Computed values

Hf₂TaN₃ (space group C2/m, monoclinic) by LDA (VWN) → calculated electronic band gap 0.00 eV
GeSi₃ (space group R3m, rhombohedral), biaxial ε_∥ = +1.6%, (0001) plane by GLLB-SC → calculated electronic band gap 0.87 eV
LuSbO₄ (space group I4₁/a, tetragonal) by WC → calculated electronic band gap 2.35 eV
Au2TiAl (space group P4/mmm) by optB88-vdW → calculated electronic band gap 0.00 eV
CaPtZnAl₂ (space group I4mm, tetragonal) by HSEsol+SOC → calculated electronic band gap 0.00 eV
MgSn₂ (space group P6̄2m, hexagonal) by DFT (r2SCAN) → calculated electronic band gap 0.00 eV
SnSeS (space group P2/m) by r2SCAN+rVV10 → calculated electronic band gap 0.80 eV [measured: SnSeS (alloy, P-3m1): band gap 1.59 eV (nanostructure, diffuse reflectance)]
beryllium oxide (space group F4̄3m, cubic), biaxial ε_∥ = -1.5%, (001) plane by MVS → calculated electronic band gap 7.82 eV [measured: unstrained BeO (adamantine): band gap 10.5 eV (300 K)]
3R-molybdenum ditelluride, biaxial ε_∥ = -1.5%, (0001) plane by B3LYP → calculated electronic band gap 1.81 eV [measured: unstrained MoTe2 (2H): band gap 1.0 eV (bulk, approximate value)]
orthorhombic tridymite (SiO2) (space group C2221), at 4.5 GPa by hybrid DFT (HSE06) → calculated electronic band gap 7.77 eV [measured: SiO2 (amorphous, fused silica) at ambient pressure: band gap 9.0 eV (298 K)]
EuGe2-type barium disilicide, under 0.5 GPa by DFT (r2SCAN) → calculated electronic band gap 0.00 eV [measured: BaSi2 (Pnma) at ambient pressure: band gap 1.3 eV]
double perovskite Ba₂HoSbO₆, biaxial ε_∥ = -1.5%, (001) plane by DFT (r2SCAN) (remark: not the ground state) → calculated electronic band gap 2.73 eV